crystal & space group & case & method & remark & result & measured \\
\hline
InS & Pnnm, #58 & initial space group P21/c & r2SCAN & - & density 4.904 g/cm³; mean distance to the nearest neighbour 2.525 Å; lattice constant b 10.65 Å; lattice constant c 3.961 Å; shortest distance from In to another atom 2.525 Å & density = 5.18 g/cm³, a = 4.443, b = 10.642, c = 3.94 Å (diffraction, on the paper's own axes) \\
InGaAl₄N₆ & Cm, #8 & biaxially strained by -3% in the (010) plane & PBE & - & volume 11 Å³ per atom & - \\
ordered InP₀.₅As₀.₅ & I4̄2d, #122 & under uniaxial strain of +1% in the [001] direction & PET-MAD-S 1.6 (machine-learned potential) & - & volume 27 Å³ per atom & - \\
dhcp Al & P63/mmc & - & WC & - & density of states within about 0.2 eV of the Fermi level 0.414 states/eV per atom; mean Fermi velocity 12.61 10⁵ m/s & - \\
MoP2 & P63/mmc & - & PBE & - & volume 17 Å³ per atom & - \\
Co3AlB & Pm-3m & - & MS2 & - & calculated band gap 0.0 eV & - \\
Mo2SSe3 & P2/m & +4.5% shear strain between [010] and [001] & r2SCAN+D3(BJ) & - & energy relative to the unstrained cell 2.054 meV/atom; shear stress 0.693 GPa & - \\
HfNb₂C₂Si & P3m1, #156 & - & MACE-MPA-0 (machine-learned potential) & without LO-TO splitting & top optical phonon 566 cm⁻¹ & - \\
Tl2CoFeF7 & Imma & - & PBE+U & - & energy of formation -2.4 eV per atom & - \\
Li₂Na₃Ag₃Se₄ & Cm, #8 & - & MACE-MPA-0 (machine-learned potential) & - & energy of formation -0.7 eV per atom & - \\
ordered AlSe₀.₅S₀.₅ & - & 2D slab & PBEsol & - & ionization potential 6.0 eV & - \\
ZnFeNiO₄ & Imma, #74 & - & PBE & - & density of states within about 0.4 eV of the Fermi level 0.441 states/eV per atom; largest spin moment on one atom 1.298 μB & - \\